Computed values

Al₂Ga₅Sb₇ (I4̄m2); PET-OMat-S (machine-learned potential); formation energy per atom -0.14 eV per atom
Te (Pm3̄m), pressure: 3 GPa; HSE; mean atomic volume 30.1 Å^3/atom; vs experiment: Te (P3121) at ambient pressure: volume = 33.94 Å³/atom (diffraction)
VZrPtS6 (P3m1), on the lattice of HfZrPtS6; rev-vdW-DF2; calculated VBM–CBM gap 0.00 eV
Ga3AlN2As2 (Pm), +2% biaxial strain in the (001) plane, other dimensions held; r²SCAN; mean nearest-neighbour distance 2.066 Å; shortest As–X distance (X in the first shell) 2.392 Å; longest As bond length in the first coordination shell 2.470 Å